Calculated properties

At the r²SCAN-L level, tetragonal MoNb2CN2 (No. 139) shows an atomic volume of 10.8 A^3/atom.
At the PBEsol level, tetragonal ScNiC2 (No. 129) shows an electrical resistivity at 300 K of 29.0 micro-ohm cm.
Measurements on LiCl (Fm-3m) find a volume of 17.00 Å³/atom (diffraction). At the rSCAN level, zinc-blende LiCl shows an atomic volume of 20.5 A^3/atom.
According to PET-MAD-S 1.6 (machine-learned potential), tetragonal Au2Ag2Al (No. 139) has a Hill shear modulus of 24.75 GPa, a VRH-averaged elastic modulus E of 68.83 GPa, a C11 of 122.2 GPa, a C12 of 96.13 GPa, a C13 of 97.74 GPa and a C33 of 117.0 GPa.
According to HSE06+D3(BJ), ZrS2 (R-3m) has a computed direct gap Eg,dir of 2.315 eV.
At the PBEsol level, tetragonal InHCl (No. 139) shows a ΔHf of -0.51 eV per atom.
According to MACE-MPA-0 (machine-learned potential), Li2AgBiBr6 (R3) (+3% biaxial strain in the (0001) plane) has an atomic volume of 30.0 A^3/atom.
At the r2SCAN level, cubic Mo6AlGe (No. 200) shows a crystallographic density Dx of 9.303 g/cm^3, a mean distance to the closest neighbouring atom of 2.542 Å, a unit-cell parameter a of 4.940 Å, an average bond length from Ge to its 12 closest atoms of 2.761 Å and an average bond length from Al to its 12 closest atoms of 2.762 Å.